{"formula": "SrPbF6", "sg": "R-3", "xc": "GGA-PBEsol", "lowest q = 0 optical phonon frequency ν_opt (minus sign if imaginary) [cm^-1]": 79.40, "ε∞ (isotropic average)": 2.845, "zero-frequency electronic refractive index (directional average)": 1.687, "double refraction (ne − no)": 0.093}
{"formula": "CoBi2O6", "sg": "P-31m", "xc": "r2SCAN meta-GGA", "remark": "without LO-TO splitting", "top zone-centre optical mode [cm^-1]": 511}
{"formula": "CuGa3Sb2Te2", "sg": "P-4m2", "xc": "GGA-PBEsol", "bulk modulus [GPa]": 53}
{"formula": "CdZr3N", "sg": "Pmmm", "xc": "GGA-PBEsol", "longitudinal sound velocity vl (polycrystalline) [km/s]": 5.027, "transverse acoustic velocity vT in polycrystalline form [km/s]": 2.570, "Debye temperature derived from elastic moduli [K]": 326.7}
{"formula": "PdCu4", "sg": "I4/m", "xc": "MACE-MPA-0 (machine-learned potential)", "C44 [GPa]": 77.99, "Hill-averaged Poisson ratio": 0.347, "longitudinal sound velocity vl (polycrystalline) [km/s]": 4.697, "transverse acoustic velocity vT in polycrystalline form [km/s]": 2.275, "Debye temperature derived from elastic moduli [K]": 325.8}
{"formula": "Zr2S2SeTe", "sg": "P3m1", "xc": "RPA@r2SCAN", "formation energy per atom [eV atom⁻¹]": -1.51}
{"formula": "La2SbO2", "sg": "I4/mmm", "xc": "OFR2", "D(E) averaged from about 0.2 eV below to about 0.2 eV above EF [states/eV per atom]": 0.178}
{"formula": "HfO2", "sg": "P42/nmc", "case": "-2.4% biaxial strain in the (001) plane", "xc": "BEEF-vdW", "atomic volume [Å³/atom]": 11.0, "experimental value": "unstrained HfO2 (P21/c): volume 11.53 Å³/atom (diffraction)"}
{"formula": "LiVTe2", "sg": "P63/mmc", "case": "biaxially strained by +2% in the (0001) plane", "xc": "DFT-LDA", "lowest q = 0 optical phonon frequency ν_opt (minus sign if imaginary) [cm^-1]": 39.63}
{"formula": "KMg4Bi3", "sg": "P4/mmm", "xc": "GGA-PBEsol", "bulk modulus [GPa]": 22}
{"formula": "GaSiIO6", "sg": "P312", "xc": "r2SCAN meta-GGA", "atomic volume [Å³/atom]": 10.0}
{"formula": "SrTiO3", "sg": "P21/m", "xc": "DFT-LDA", "remark": "doubtful: it includes the strain energy of another functional's geometry", "formation energy per atom [eV atom⁻¹]": -3.44, "experimental value": "SrTiO3 (Pm-3m): formation enthalpy -1671 kJ/mol (298 K, Kubaschewski's thermochemical tables)"}
{"formula": "Mo4WRu", "sg": "P4/mmm", "case": "on the lattice of Ta4WRu", "xc": "GGA-PBEsol", "ρλ along the c-axis [10⁻¹⁶ Ω m²]": 16.63}
{"formula": "H2HgF4", "sg": "C2/m", "case": "at a pressure of 1.5 GPa", "xc": "optB88-vdW", "atomic volume [Å³/atom]": 10.8}
{"formula": "Ta2BeCo3", "sg": "R-3m", "xc": "MN12-SX", "calculated energy band gap [eV]": 0.00}
{"formula": "ZnCd4S2Se3", "sg": "R3m", "case": "biaxially strained by -1% in the (0001) plane", "xc": "DFT-LDA", "calculated Eg^dir [eV]": 0.479}
{"formula": "Ta2NbAsB2", "sg": "Amm2", "xc": "HSE06 hybrid DFT", "calculated energy band gap [eV]": 0.00}
{"formula": "PdCu2Ag", "sg": "P4/mmm", "xc": "MS2", "remark": "doubtful", "average Fermi velocity [10⁵ m/s]": 7.700}
{"formula": "AlBPSb", "sg": "P3m1", "case": "-1% biaxial strain in the (0001) plane", "xc": "HSE06 hybrid DFT", "calculated energy band gap [eV]": 1.19}
{"formula": "Cs3TaO2S2", "sg": "Imm2", "case": "at a pressure of 0.5 GPa", "xc": "r2SCAN meta-GGA", "atomic volume [Å³/atom]": 33.1}
{"formula": "Ta5Mo", "sg": "P-3m1", "xc": "MS-PBEl", "D(E) averaged from about 0.2 eV below to about 0.2 eV above EF [states/eV per atom]": 1.105}
{"formula": "SrLi2GeS2Se2", "sg": "C2", "case": "biaxially strained by -1% in the (001) plane", "xc": "r2SCAN meta-GGA", "longest Sr bond length in the first coordination shell [Å]": 3.340, "perpendicular strain ε⊥ along the (001) normal [%]": 0.707}
{"formula": "HfMoGa", "sg": "P4/nmm", "xc": "HSE06 hybrid DFT", "D(E) averaged from about 0.4 eV below to about 0.4 eV above EF [states/eV per atom]": 0.330}
{"formula": "Sr6Ca2N4Se", "sg": "R3m", "case": "biaxially strained by -0.8% in the (0001) plane", "xc": "PET-MAD-S 1.6 (machine-learned potential)", "remark": "without LO-TO splitting", "top zone-centre optical mode [cm^-1]": 450}
{"formula": "Zn3S2Te", "sg": "P3m1", "case": "-1.5% biaxial strain in the (0001) plane, other dimensions held", "xc": "PET-MAD-S 1.6 (machine-learned potential)", "ΔE vs. the undeformed cell [meV atom⁻¹]": 4.917, "mean biaxial stress (tension positive) [GPa]": -2.418}
{"formula": "K3BP2", "sg": "C2/c", "xc": "r2SCAN meta-GGA", "atomic volume [Å³/atom]": 29.0, "experimental value": "volume 29.20 Å³/atom (diffraction)"}
{"formula": "In4SSe3Te2", "sg": "R3m", "xc": "r2SCAN+D3(BJ)", "lattice parameter along the a axis [Å]": 4.014, "c-axis length [Å]": 57.45, "crystal density [g/cm3]": 6.113, "avg. NN distance rNN [Å]": 2.749}
{"formula": "ZrTiNi6", "sg": "Cmmm", "xc": "r2SCAN+rVV10", "D(E) averaged from about 0.2 eV below to about 0.2 eV above EF [states/eV per atom]": 0.690}
{"formula": "NbPSe", "sg": "Immm", "xc": "HSE06 hybrid DFT", "D(E) averaged from about 0.2 eV below to about 0.2 eV above EF [states/eV per atom]": 0.265}
{"formula": "Zr2N2Te", "sg": "P63/mmc", "xc": "SevenNet-0 (machine-learned potential)", "G_VRH [GPa]": 37.58, "modulus of elasticity (Hill average) [GPa]": 102.5, "C11 [GPa]": 175.3, "C12 [GPa]": 121.3, "C13 [GPa]": 88.85, "C33 [GPa]": 183.6}
{"formula": "RbLi2CuSe2", "sg": "I4mm", "xc": "HSE06+BSE", "median energy of optical transitions [eV]": 5.288}
{"formula": "W2Nb", "sg": "Cmmm", "xc": "r2SCAN meta-GGA", "D(E) averaged from about 0.2 eV below to about 0.2 eV above EF [states/eV per atom]": 0.417, "ħω_p (directional average) [eV]": 7.325, "(ρλ)_avg over directions [10⁻¹⁶ Ω m²]": 8.626}